Calculated properties

1. Sr$_{2}$AuAs (P2$_{1}$/m): DFT-r2SCAN density ρ 6.38 g/cm3, E$_{hull}$ (compound itself excluded from the hull) 17 meV atom⁻¹, cohesive energy 3.60 eV per atom
2. MnFe$_{2}$Co (Fm-3m): DFT-PBE density ρ 8.22 g/cm3, E$_{hull}$ (compound itself excluded from the hull) 128 meV atom⁻¹, cohesive energy 4.61 eV per atom, electronic density of states at the Fermi level N(E$_{F}$) 1.00 per eV per atom
3. Cs2BiGaBr6 (Fm-3m): DFT-r2SCAN cell volume per atom 39 Å^3/atom
4. wurtzite CdTe (P6$_{3}$mc): HSE06 with spin-orbit coupling bandgap calculated using HSE06 with SOC 1.31 eV, VBM spin splitting (HSE06) 0.000 meV, HSE06 valence-band-edge Rashba constant 0.00 eV Å, HSE06 spin-splitting energy ΔE at the CBM 0.000 meV, HSE06 Rashba coefficient α$_{R}$ at the CBM 0.11 eV Å, uniaxial spin fraction at the CB edge (HSE06) 50 %; vs experiment: CdTe (P63mc): band gap 1.47 eV (film, UV-Vis absorption)
5. LiBaBe3F9 (R3): DFT-r2SCAN formation energy per atom -3.6 eV per atom
6. VCr$_{4}$GeB$_{2}$ (I4/mcm): DFT-r2SCAN largest local moment 0.97 Bohr magnetons, J$_{s}$ 0.44 T, abs((N_↑ − N_↓)/(N_↑ + N_↓)) at E$_{F}$ 53 %
7. BaFe$_{2}$Se$_{4}$ (I4/m): DFT-r2SCAN cell volume per atom 26 Å^3/atom
8. K$_{5}$AuO$_{2}$I$_{2}$ (Pbam): DFT-r2SCAN cell volume per atom 28 Å^3/atom; vs experiment: volume 27.84 Å³/atom (diffraction)